When a substitutional tantalum impurity at the hafnium site (Ta_Hf) (site 1 of 3) in Hf3VS8 (No. 10) (substitution level 1/6) is calculated with r2SCAN+D3(BJ), the lattice constant a is 6.099 Å, the unit-cell edge length b is 3.529 Å, the lattice constant c is 11.59 Å, the average nearest-neighbor distance at the 6-coordinate dopant site is 2.463 Å and the change in cell volume per atom is -1.935 %. We ran r2SCAN meta-GGA on a substitutional selenium impurity at the phosphorus site (Se_P) in chalcopyrite-type ZnGeP2 (substitution level 1/16) and found that its lattice constant a is 5.464 Å, its lattice constant c is 10.82 Å, its average nearest-neighbor distance at the 4-coordinate dopant site is 2.514 Å and its change in cell volume per atom is 1.454 %. When a substitutional ruthenium impurity at the cobalt site (Ru_Co) in Ti3Co3Ge2Si (No. 189) (Ru doping level: 16.7%) is calculated with DFT (PBEsol), the lattice constant a is 6.174 Å, the lattice constant c is 3.628 Å, the average nearest-neighbor distance at the 12-coordinate dopant site is 2.662 Å and the change in cell volume per atom is 1.986 %. When a substitutional antimony impurity at the silicon site (Sb_Si) in YCuSi (No. 47) (substitution level 1/8) is calculated with r2SCAN meta-GGA, the lattice constant a is 3.936 Å, the unit-cell edge length b is 4.092 Å, the lattice constant c is 7.118 Å, the average nearest-neighbor distance at the 3-coordinate dopant site is 2.519 Å and the change in cell volume per atom is 2.552 %. We ran r2SCAN meta-GGA on a substitutional cadmium impurity at the molybdenum site (Cd_Mo) in beta-Mn-type Mo3Al2C (substitution level 1/12) and found that its lattice constant a is 6.901 Å, its average nearest-neighbor distance at the 2-coordinate dopant site is 2.460 Å and its change in cell volume per atom is 1.917 %. When a substitutional tantalum impurity at the cadmium site (Ta_Cd) in CdIn2O4 (No. 141) (substitution level 1/4) is calculated with r2SCAN meta-GGA, the lattice constant a is 6.599 Å, the lattice constant c is 9.346 Å, the average nearest-neighbor distance at the 4-coordinate dopant site is 1.881 Å and the change in cell volume per atom is 3.675 %. When W3P (No. 5) is calculated with r2SCAN meta-GGA, the lattice constant a is 10.94 Å, the unit-cell edge length b is 9.824 Å and the lattice constant c is 4.822 Å. We ran DFT (PBEsol) on Zn6GeO8 (Fm-3m) (remark: doubtful) and found that its lattice constant a is 8.510 Å. We ran DFT (PBEsol) on a substitutional zinc impurity at the copper site (Zn_Cu) (site 3 of 3) in Co3Cu (No. 156) (Zn doping level: 11.1%) and found that its lattice constant a is 2.465 Å, its lattice constant c is 24.28 Å, its average nearest-neighbor distance at the 12-coordinate dopant site is 2.507 Å and its change in cell volume per atom is 0.421 %. We ran r2SCAN meta-GGA on V15Pt (No. 221) and found that its lattice constant a is 5.966 Å. We ran r2SCAN meta-GGA on As substituting for Si (site 1 of 3) in Ru6ZnSi5 (C2/m) (1 in 10) and found that its lattice constant a is 7.187 Å, its unit-cell edge length b is 12.43 Å, its lattice constant c is 4.140 Å, its average nearest-neighbor distance at the 8-coordinate dopant site is 2.538 Å and its change in cell volume per atom is 1.136 %. We ran r2SCAN meta-GGA on a substitutional antimony impurity at the arsenic site (Sb_As) (site 3 of 3) in ordered AlP0.5As0.5 (No. 25) (substitution level 1/6) and found that its lattice constant a is 3.973 Å, its unit-cell edge length b is 3.973 Å, its lattice constant c is 16.84 Å, its average nearest-neighbor distance at the 4-coordinate dopant site is 2.586 Å and its change in cell volume per atom is 2.189 %. We ran r2SCAN meta-GGA on KB3S5 (P1) and found that its lattice constant a is 5.478 Å, its unit-cell edge length b is 6.068 Å and its lattice constant c is 6.216 Å. We ran r2SCAN meta-GGA on CoCu3Al6 (No. 156) and found that its lattice constant a is 4.079 Å, its lattice constant c is 9.841 Å, its mass density is 4.818 g/cm^3, its average nearest-neighbor distance ⟨dNN⟩ is 2.422 Å and its minimum interatomic distance is 2.381 Å. When Sc2MoSi2 (No. 127) is calculated with r2SCAN meta-GGA, the lattice constant a is 6.683 Å, the lattice constant c is 3.844 Å, the mass density is 4.682 g/cm^3, the average nearest-neighbor distance ⟨dNN⟩ is 2.559 Å and the minimum interatomic distance is 2.419 Å. When Mg2RhCoSb2 (No. 15) is calculated with DFT (PBEsol), the lattice constant a is 8.459 Å, the unit-cell edge length b is 12.39 Å and the lattice constant c is 5.957 Å. We ran r2SCAN meta-GGA on Ni5Cu4 (No. 139) and found that its lattice constant a is 7.459 Å and its lattice constant c is 3.518 Å. When a substitutional sodium impurity at the tellurium site (Na_Te) (4-fold site) in Ga2Te5 (No. 87) (substitution level 1/20) is calculated with r2SCAN meta-GGA, the lattice constant a is 8.156 Å, the lattice constant c is 6.906 Å, the average nearest-neighbor distance at the 4-coordinate dopant site is 3.162 Å and the change in cell volume per atom is 0.125 %. We ran r2SCAN+rVV10 on PbBi2Se4 (No. 12) and found that its lattice constant a is 7.272 Å, its unit-cell edge length b is 4.197 Å, its lattice constant c is 13.57 Å, its mass density is 7.672 g/cm^3, its average nearest-neighbor distance ⟨dNN⟩ is 2.940 Å and its average distance between Se and its 3 nearest neighbours is 2.954 Å. When Ga2Se2Te (No. 109) is calculated with HSE06 hybrid DFT, the lattice constant a is 7.359 Å and the lattice constant c is 10.90 Å. As measured, it has a = 7.261, c = 10.72 Å (diffraction). When a substitutional lead impurity at the indium site (Pb_In) (site 2 of 4) in HgIn4As4Se (No. 160) (Pb doping level: 3.57%) is calculated with r2SCAN meta-GGA, the lattice constant a is 4.339 Å, the lattice constant c is 53.21 Å, the average nearest-neighbor distance at the 4-coordinate dopant site is 2.758 Å and the change in cell volume per atom is 0.704 %. When BaY2Ag3 (No. 123) is calculated with r2SCAN meta-GGA, the lattice constant a is 3.757 Å, the lattice constant c is 11.32 Å, the mass density is 6.636 g/cm^3, the average nearest-neighbor distance ⟨dNN⟩ is 3.163 Å and the minimum interatomic distance is 3.052 Å. We ran r2SCAN meta-GGA on Al substituting for Co (site 2 of 3) in La2Co3RuGe4 (C222) (1 in 9) and found that its lattice constant a is 5.899 Å, its unit-cell edge length b is 5.888 Å, its lattice constant c is 10.26 Å, its average nearest-neighbor distance at the 4-coordinate dopant site is 2.503 Å and its change in cell volume per atom is 1.149 %. We ran r2SCAN meta-GGA on a substitutional vanadium impurity at the gold site in AuIn2 (No. 225) (substitution level 1/8) and found that its lattice constant a is 6.576 Å, its average nearest-neighbor distance at the 8-coordinate dopant site is 2.831 Å and its change in cell volume per atom is 0.103 %. We ran r2SCAN meta-GGA on a substitutional mercury impurity at the silver site (Hg_Ag) in Ca2AgIn (No. 225) (substitution level 1/8) and found that its lattice constant a is 7.549 Å, its average nearest-neighbor distance at the 8-coordinate dopant site is 3.281 Å and its change in cell volume per atom is 0.397 %. When a substitutional tin impurity at the antimony site (Sn_Sb) in Ba2Au4Ga3Sb (No. 115) (substitution level 1/4) is calculated with r2SCAN meta-GGA, the lattice constant a is 4.778 Å, the lattice constant c is 10.44 Å, the average nearest-neighbor distance at the 4-coordinate dopant site is 2.772 Å and the change in cell volume per atom is -0.220 %. When a substitutional thallium impurity at the indium site (Tl_In) (site 2 of 2) in Y2ScIn3Se6 (No. 12) (substitution level 1/12) is calculated with r2SCAN meta-GGA, the lattice constant a is 7.056 Å, the unit-cell edge length b is 12.21 Å, the lattice constant c is 8.043 Å, the average nearest-neighbor distance at the 6-coordinate dopant site is 3.289 Å and the change in cell volume per atom is 0.190 %. We ran r2SCAN meta-GGA on a substitutional potassium impurity at the barium site (K_Ba) (14-fold site) in Ba4SrInAl5 (No. 187) (substitution level 1/12) and found that its lattice constant a is 6.089 Å, its lattice constant c is 11.04 Å, its average nearest-neighbor distance at the 14-coordinate dopant site is 3.631 Å and its change in cell volume per atom is 0.016 %. When a substitutional strontium impurity at the yttrium site (Sr_Y) (site 2 of 3) in monoclinic Y2O3 (substitution level 1/12) is calculated with HSE06 hybrid DFT, the lattice constant a is 14.01 Å, the unit-cell edge length b is 3.546 Å, the lattice constant c is 8.639 Å, the average nearest-neighbor distance at the 7-coordinate dopant site is 2.542 Å and the change in cell volume per atom is 2.473 %. We ran r2SCAN meta-GGA on a substitutional nickel impurity at the palladium site (Ni_Pd) in Pd2TeSe6 (No. 162) (substitution level 1/6) and found that its lattice constant a is 6.597 Å, its lattice constant c is 5.200 Å, its average nearest-neighbor distance at the 6-coordinate dopant site is 2.468 Å and its change in cell volume per atom is -0.774 %. We ran r2SCAN meta-GGA on Co substituting for Mn in MnAl12 (Im-3) (1 in 4) and found that its lattice constant a is 7.414 Å, its average nearest-neighbor distance at the 12-coordinate dopant site is 2.656 Å and its change in cell volume per atom is -0.051 %. We ran DFT (PBEsol) on ZrTiO4 (P-421m) and found that its lattice constant a is 4.715 Å, its lattice constant c is 6.191 Å, its mass density is 4.902 g/cm^3, its average nearest-neighbor distance ⟨dNN⟩ is 1.967 Å and its minimum interatomic distance is 1.936 Å. In experiments on ZrTiO4 (orthorhombic, Pbcn), the density is 5.15 g/cm³ (theoretical density from unit cell).